Calculations on TiFe$_2$PbO$_6$ (R3) with CHGNet 0.3.0 (machine-learned potential) yield a lowest optical phonon at the zone centre (negative if imaginary) of 78.20 cm⁻¹. Experiment gives HfTiO4 (orthorhombic alpha-PbO2 type, disordered, Pbcn) a formation enthalpy of -2034 kJ/mol (powder, 298 K, oxide-melt solution calorimetry with tabulated oxide enthalpies). With MACE-MPA-0 (machine-learned potential), we obtain for HfTiO4 (Cmmm) a formation energy of -3.42 eV/atom. Calculations on Ru$_2$SrPbO$_6$ (Fm-3m) with GGA-PBEsol (remark: doubtful: the k-mesh, or the interpolation on it, may be too coarse) yield a net magnetic moment of 0.34 μB/atom. Calculations on FePt3 (P4/mmm) (+1.5% biaxial strain in the (001) plane) with MEAM (force field) yield an energy relative to the unstrained cell of 4.159 meV/atom and a mean in-plane stress, positive in tension of 2.969 GPa.